Formula, Symmetry, Theory, Result, experiment
monoclinic NaSbS2, C2/c, HSE06, calculated band gap 1.39 eV, "optical gap = 1.73 eV (at room temperature, by diffuse reflectance, on a powder)"
Rb2PbO3, Cmc21, DD-r²SCANH with spin-orbit coupling, excess of the smallest direct bandgap over the fundamental bandgap at the DD-r2SCANH level 0.01 eV, -
SnCsBrCl2 perovskite, No. 123, DD-RSH-CAM with spin-orbit coupling, calculated band gap 0.96 eV, "SnCsBrCl2 (alloy, Pm-3m): band gap = 2.42 eV (diffuse reflectance)"
hexagonal MnRhSn intermetallic, No. 194, r2SCAN, net magnetization 1.37 μB/atom, -